At the r²SCAN level, CuLaP (P6₃/mmc) shows an enthalpy of formation of -1.13 eV per atom. According to PBEsol, ordered ScP₀.₂₅Sb₀.₇₅ (Cmmm) (remark: without LO-TO splitting) has a highest-frequency Γ mode without LO–TO splitting of 271 1/cm. At the PBEsol level, AlAuZr (P6₃/mmc) (-3% uniaxial strain along [11-20]) shows a density of states N(E) averaged over approximately E_F ± 0.2 eV of 0.780 states/eV per atom, a strain energy of 3.915 meV per atom and an axial stress under uniaxial loading (tensile positive) of -3.157 GPa. At the HSE06 level, As₃Ga₃InP (Pmm2) shows a calculated band gap of 1.24 eV. Experimentally, SiO2 (Cc) has a formation enthalpy of -907.4 kJ/mol (298.15 K, assessed thermochemical data). At the RPA@r²SCAN level, SiO2 (Cc) shows an enthalpy of formation of -3.04 eV per atom. At the HSE12 level, Ba5In (P4/mmm) (+1.2% biaxial strain in the (100) plane) shows an average volume per atom of 59.9 Å3/atom. According to r²SCAN+D3(BJ)-ATM, AsGa₂InP₂ (P1) (remark: doubtful: it includes the strain energy of another functional's geometry) has an E_mix (ref. Ga₃P₂As and In₃P₂As, both C222) of 16.85 meV per atom. At the PET-OMat-S (machine-learned potential) level, Ba₃P₂Sb₂SrZn₂ (Pm) shows a lowest zone-centre optic mode frequency (negative when imaginary) of 40.97 1/cm. At the AM05 level, GeNiTi (P6̄m2) (on the lattice of TiIrGe) shows a density of states N(E) averaged over approximately E_F ± 0.2 eV of 0.745 states/eV per atom and an average v_F of 2.498 10⁵ m/s. According to PET-OMAD-S (machine-learned potential), K3P (P63/mmc) has an isotropic shear modulus μ (Hill approximation) of 6.50 GPa, a Young's modulus E in the Hill approximation of 16.91 GPa, an elastic tensor component C11 of 24.03 GPa, an elastic tensor component C12 of 13.33 GPa, an elastic tensor component C13 of 4.99 GPa and an elastic tensor component C33 of 33.02 GPa. According to WC, F₆GeSr (Fm3̄m) has an average volume per atom of 18.7 Å3/atom. According to HLE17, CaPb₂SnTe₄ (P2/m) (remark: doubtful) has a CBM effective mass of 0.17 m0. According to r²SCAN, InPtSc (P6̄2m) has an average volume per atom of 19.4 Å3/atom. At the HSE06 level, AgO₃Ta (C2/m) (+1.6% biaxial strain in the (010) plane, other dimensions held) shows a calculated minimum direct band gap of 3.213 eV. According to PET-OMAD-S (machine-learned potential), C₂NiSc (Amm2) (remark: without LO-TO splitting) has a highest-frequency Γ mode without LO–TO splitting of 1363 1/cm. According to PBEsol, InCu2Bi (Pmmn) has a compression modulus of 84 GPa. According to r²SCAN, BiBr₆CsSr (P312) has an enthalpy of formation of -1.77 eV per atom. According to HSE06, BiCuPb (F4̄3m) (remark: without LO-TO splitting) has a highest-frequency Γ mode without LO–TO splitting of 98 1/cm. At the GFN1-xTB (tight binding) level, Al₄As₃GaP₂ (I4̄m2) (-0.75% uniaxial strain along [110]) shows an average volume per atom of 21.7 Å3/atom. According to r²SCAN, H₆K₂Pd (Fm3̄m) has a static ε_r of 5.5. At the MACE-MPA-0+D3(BJ) (machine-learned potential) level, Na₂PtS₂ (Immm) shows an average volume per atom of 18.8 Å3/atom. According to SOGGA, PbSn (R3̄m) has a density of states N(E) averaged over approximately E_F ± 0.2 eV of 0.195 states/eV per atom. According to rVV10, ordered AlTe₀.₇₅S₀.₂₅ (Cm) has a compression modulus of 26 GPa. According to MS1, Cu2SiSe3 (Imm2) has a calculated band gap of 0.00 eV. According to MACE-MPA-0 (machine-learned potential), HfZr3Ga2 (Fmm2) has an enthalpy of formation of -0.46 eV per atom. As measured, Ga2S3 (α, monoclinic, Cc) has an optical gap of 3.44 eV. At the RS-DDH level, Ga₂S₃ (R3̄) shows a calculated band gap of 1.20 eV. At the r²SCAN level, I₆SnTlY (P312) shows a lowest zone-centre optic mode frequency (negative when imaginary) of 12.33 1/cm, a direction-averaged optical dielectric constant of 4.707, a mean long-wavelength refractive index of 2.170 and a birefringence (n_e − n_o) of -0.136. Measurements on BaCO3 (Pnma) find a highest zone-centre phonon of 1520 cm⁻¹ (unpolarised Raman). At the PBEsol level, monoclinic BaCO3 (P21/m) (remark: without LO-TO splitting) shows a highest-frequency Γ mode without LO–TO splitting of 1428 1/cm. At the PBEsol level, CaP₄ (P2₁/c) shows an isotropic shear modulus μ (Hill approximation) of 22.17 GPa, a Young's modulus E in the Hill approximation of 58.11 GPa, a VRH Poisson's ratio of 0.311, a polycrystalline longitudinal elastic wave velocity v_l of 5.783 km/s and an isotropic aggregate V_S of 3.031 km/s. At the r²SCAN+rVV10 level, Co₃FeMnSc (R3m) shows a magnetic moment per atom of 1.79 μB/atom. According to r²SCAN+D3(BJ), GaCl3 (P-1) (at 1.5 GPa) (remark: doubtful) has a cell parameter a of 6.784 Å, a mean nearest-neighbour distance of 2.147 Å, a minimum first-shell coordination distance d_min of Ga of 2.102 Å and a longest Ga–X distance (X = first-shell neighbor) of 2.342 Å. At the PET-OMat-S (machine-learned potential) level, GaMgY (P6₃mc) (at 4 GPa) (remark: without LO-TO splitting) shows a highest-frequency Γ mode without LO–TO splitting of 309 1/cm.